Computed values

ZrCrAu$_8$ in P4/m by PET-OMat-S (machine-learned potential) (remark: without LO-TO splitting) -> highest Γ-point phonon frequency 173 cm-1
paraguanajuatite (bismuth triselenide), under uniaxial strain of +2.4% in the [11$\bar{2}$0] direction by PET-OMAD-S+D3(BJ) (machine-learned potential) (remark: without LO-TO splitting) -> highest Γ-point phonon frequency 180 cm-1 [lab value: unstrained Bi2Se3 (R-3m): highest zone-centre phonon = 174.5 cm⁻¹ (single crystal, Raman scattering)]
Mg3YCu4 in P4/mmm by PET-OMAD-S (machine-learned potential) (remark: without LO-TO splitting) -> highest Γ-point phonon frequency 277 cm-1
YCu4Zn2 in I4/mmm by DFT (LDA) (remark: without LO-TO splitting) -> highest Γ-point phonon frequency 322 cm-1
Sc$_3$In in P6$_3$/mmc, fixed Ti$_3$In cell by DFT-r2SCAN (remark: without LO-TO splitting) -> highest Γ-point phonon frequency 324 cm-1
Sr₂OBrI in C2/m, monoclinic by DFT-r2SCAN (remark: without LO-TO splitting) -> highest Γ-point phonon frequency 459 cm-1
BeCd3S4 in I-42m by DFT-PBEsol (remark: without LO-TO splitting) -> highest Γ-point phonon frequency 505 cm-1
zinc tin diarsenide in P$\bar{4}$m2 by DFT-r2SCAN (remark: without LO-TO splitting) -> highest Γ-point phonon frequency 233 cm-1
HfCuSi$_2$ in P4/nmm, biaxial ε$_∥$ = -1.2%, (001) plane by DFT-HSE06 (remark: without LO-TO splitting) -> highest Γ-point phonon frequency 363 cm-1
Ba$_2$CuAgGe$_6$ in Amm2 by DFT-r2SCAN (remark: without LO-TO splitting) -> highest Γ-point phonon frequency 204 cm-1
Pb$_2$Be$_2$SSe$_3$ in P3m1 by DFT-r2SCAN (remark: without LO-TO splitting) -> highest Γ-point phonon frequency 448 cm-1
Ba$_2$Mg$_3$Ge in R$\bar{3}$m by DFT-r2SCAN (remark: without LO-TO splitting) -> highest Γ-point phonon frequency 267 cm-1
BTe in P$\bar{3}$m1 by PET-MAD-S 1.6+D3(BJ) (machine-learned potential) (remark: without LO-TO splitting) -> highest Γ-point phonon frequency 953 cm-1
TiCr5 in C2/m, -2.4% biaxial strain in the (010) plane by MACE-MPA-0 (machine-learned potential) (remark: without LO-TO splitting) -> highest Γ-point phonon frequency 306 cm-1
CuInSb in Fmmm by DFT-PBEsol (remark: without LO-TO splitting) -> highest Γ-point phonon frequency 154 cm-1
Ta$_3$W$_2$Ni in P4/mmm by SevenNet-l3i5 (machine-learned potential) (remark: without LO-TO splitting) -> highest Γ-point phonon frequency 184 cm-1
Ga7P3Bi2Sb2 in R3m by DFT-PBEsol (remark: without LO-TO splitting) -> highest Γ-point phonon frequency 345 cm-1
Sr$_2$PtCu$_3$ in R$\bar{3}$m by MACE-MPA-0 (machine-learned potential) (remark: without LO-TO splitting) -> highest Γ-point phonon frequency 150 cm-1
BaAu$_3$Ag$_2$ in P6/mmm by MACE-MPA-0 (machine-learned potential) (remark: without LO-TO splitting) -> highest Γ-point phonon frequency 156 cm-1
BaPdBiO$_6$ in P312 by DFT-r2SCAN (remark: without LO-TO splitting) -> highest Γ-point phonon frequency 600 cm-1
kesterite-type CZGSe by DFT (LDA) (remark: without LO-TO splitting) -> highest Γ-point phonon frequency 256 cm-1
SrZn5 in P6/mmm, on the lattice of SrPt5 by DFT-r2SCAN (remark: without LO-TO splitting) -> highest Γ-point phonon frequency 189 cm-1
Sc$_2$YAl$_2$N$_5$ in R3m, biaxial ε$_∥$ = +3%, (0001) plane by HISS (remark: without LO-TO splitting) -> highest Γ-point phonon frequency 730 cm-1
Ba$_2$SrLa$_3$Ca$_6$ in I4mm, biaxial ε$_∥$ = +3%, (110) plane by DFT-PBEsol (remark: without LO-TO splitting) -> highest Γ-point phonon frequency 153 cm-1
Co$_2$PtPdSi$_2$ in P4mm, [110] axis strained by +2.25%, remaining dimensions unchanged by DFT-HSE06 (remark: without LO-TO splitting) -> highest Γ-point phonon frequency 433 cm-1
cubic dimagnesium silicide, pressurized to 3 GPa by PET-MAD-S 1.6 (machine-learned potential) (remark: without LO-TO splitting) -> highest Γ-point phonon frequency 309 cm-1 [lab value: Mg2Si (Fm-3m) at ambient pressure: highest zone-centre phonon = 267 cm⁻¹ (at 300 K)]
Li$_3$TaSe$_3$S in Cm by DFT-HSE06 (remark: without LO-TO splitting) -> highest Γ-point phonon frequency 410 cm-1
MoPt2-type VPt$_2$, biaxial ε$_∥$ = -0.75%, (010) plane by MEAM (force field) (remark: without LO-TO splitting) -> highest Γ-point phonon frequency 254 cm-1
Rb$_2$Sr$_2$AsSb in P4mm by DFT-PBEsol (remark: without LO-TO splitting) -> highest Γ-point phonon frequency 147 cm-1
ScInS$_2$ in R$\bar{3}$m by DFT-HSE06 (remark: without LO-TO splitting) -> highest Γ-point phonon frequency 321 cm-1
AuBiOTe in Cmme, pressurized to 4.5 GPa by DFT-HSE06 (remark: without LO-TO splitting) -> highest Γ-point phonon frequency 395 cm-1
cadmium(II) selenide in R3m, under uniaxial strain of -1% in the [1$\bar{1}$00] direction by Stillinger-Weber (force field) (remark: without LO-TO splitting) -> highest Γ-point phonon frequency 261 cm-1